Simulation summary

Task: estimate the r²SCAN result for NaMgH3 (sodium magnesium hydride) (space group Fd-3m, cubic).
Answer: formation energy -0.21 eV/atom
Experiment gives NaMgH3 (Pnma) a formation enthalpy of -145 kJ/mol (from hydrogen's equilibrium pressures).

Q: What does r²SCAN give for DyCa2Si3 (space group Cmcm, orthorhombic)?
A: The formation energy is -0.68 eV/atom.

Task: estimate the GGA-PBE result for HgCo2S2 (space group I4/mmm).
Answer: formation energy -0.33 eV/atom

Q: What does r2SCAN+rVV10 give for PtAgKCl6 (space group R3, rhombohedral)?
A: The formation energy is -1.04 eV/atom.

Q: What does r2SCAN+rVV10 give for PtBaRaCs (space group P3m1, trigonal)?
A: The formation energy is -0.44 eV/atom.

Task: estimate the r²SCAN result for thortveitite-type magnesium pyrophosphate.
Answer: formation energy -2.77 eV/atom

Q: What does r2SCAN+U give for NiCaO3 (space group P6_322, hexagonal)?
A: The formation energy is -1.84 eV/atom.

Q: What does r2SCAN+rVV10 give for ScRb3As2 (space group Ibam, orthorhombic)?
A: The formation energy is -0.85 eV/atom.